DFT results

[vdW-DF] Zr2CoZn (P4/mmm), on the lattice of Ti2CoZn: density of states within about 0.2 eV of the Fermi level = 0.778 states/eV per atom, mean Fermi velocity = 3.272 10⁵ m/s
[TM] TiCrP (P-62m, hexagonal): density of states within about 0.2 eV of the Fermi level = 0.548 states/eV per atom
[GGA-PBEsol] Ga3Al2N4Sb (Cm, monoclinic): density of states within about 0.2 eV of the Fermi level = 0.165 states/eV per atom
[rMS-RPBEl] aluminum diboride (P6/mmm, hexagonal), +1.2% [11-20]/[1-100] shear strain: density of states within about 0.2 eV of the Fermi level = 0.126 states/eV per atom, energy relative to the unstrained cell = 0.926 meV/atom, shear stress = 2.772 GPa
[MS2] TaCrIr6 (P4/mmm, tetragonal): density of states within about 0.2 eV of the Fermi level = 0.572 states/eV per atom, spin polarisation near the Fermi level = 25.31 %, largest spin moment on one atom = 2.004 μB
[r²SCAN] Ta4Nb3W (P4/mmm), -1.6% uniaxial strain along [100]: density of states within about 0.2 eV of the Fermi level = 1.226 states/eV per atom, energy relative to the unstrained cell = 1.966 meV/atom, uniaxial stress, positive in tension = -2.331 GPa
[r²SCAN] Hg5Cu3 (P4/mmm, tetragonal): density of states within about 0.2 eV of the Fermi level = 0.314 states/eV per atom
[LDA] ordered Sn0.5Ge0.5 (Amm2, orthorhombic), uniaxial strain ε = -0.5% along [100]: density of states within about 0.2 eV of the Fermi level = 0.372 states/eV per atom, uniaxial stress, positive in tension = -0.584 GPa
[SCAN] Rh4LiGaGe2 (P4/mmm, tetragonal), at the lattice parameters of Co4LiGaGe2: density of states within about 0.2 eV of the Fermi level = 0.287 states/eV per atom
[PBEsol+SOC] La2Ni3MnGa4 (P-4m2, tetragonal): density of states within about 0.2 eV of the Fermi level = 0.826 states/eV per atom, largest spin moment on one atom = 3.087 μB, largest orbital moment on one atom, in size = 0.018 μB
[r²SCAN] CoPd (R-3m, rhombohedral), at 3 GPa: density of states within about 0.2 eV of the Fermi level = 0.970 states/eV per atom, mean Fermi velocity = 3.975 10⁵ m/s, spin polarisation near the Fermi level = -74.07 %, largest spin moment on one atom = 2.103 μB [measured: Co0.5Pd0.5 (alloy, Fm-3m) at ambient pressure: ordered moment 1.97 μB (for Co, magnetic diffuse neutron scattering)]
[vdW-DF-cx] Nb6Si2BC (C2/m), on the lattice of Zr6Si2BC: density of states within about 0.2 eV of the Fermi level = 0.556 states/eV per atom
[HSE06] MoPt4Ni4 (I4/mmm, tetragonal): density of states within about 0.2 eV of the Fermi level = 0.611 states/eV per atom
[GGA-PBEsol] Co8NiIr (P3m1, trigonal): density of states within about 0.2 eV of the Fermi level = 0.968 states/eV per atom, spin polarisation near the Fermi level = -40.28 %, largest spin moment on one atom = 1.666 μB
[HSE06] Zn2BiI (P4/mmm): density of states within about 0.2 eV of the Fermi level = 0.253 states/eV per atom, mean Fermi velocity = 10.94 10⁵ m/s
[MS-B86bl] niobium dicarbide (P6/mmm, hexagonal): density of states within about 0.2 eV of the Fermi level = 0.439 states/eV per atom, mean Fermi velocity = 8.264 10⁵ m/s
[BLYP] Sr2Cu3O5 (Cmmm, orthorhombic): density of states within about 0.2 eV of the Fermi level = 0.315 states/eV per atom
[PBEsol+SOC] Au5PbGe (P4/mmm, tetragonal): density of states within about 0.2 eV of the Fermi level = 0.342 states/eV per atom
[LDA] W2V2CN3 (Cmmm): density of states within about 0.2 eV of the Fermi level = 0.721 states/eV per atom
[LDA] Ir3Pd (Pmmn, orthorhombic): density of states within about 0.2 eV of the Fermi level = 1.499 states/eV per atom
[LDA] Au2Zn3Ga3 (R32, rhombohedral): density of states within about 0.2 eV of the Fermi level = 0.181 states/eV per atom
[r²SCAN+SOC] ScIrPdB2 (I-4m2, tetragonal): density of states within about 0.2 eV of the Fermi level = 0.302 states/eV per atom
[r²SCAN+D3(BJ)] NbMoWSSe5 (Cm, monoclinic), +3.6% biaxial strain in (001), no Poisson relaxation: density of states within about 0.2 eV of the Fermi level = 0.290 states/eV per atom, energy relative to the unstrained cell = 34.36 meV/atom, mean in-plane stress, positive in tension = 7.262 GPa
[LDA] SrPtAu4 (P-6m2): density of states within about 0.2 eV of the Fermi level = 0.259 states/eV per atom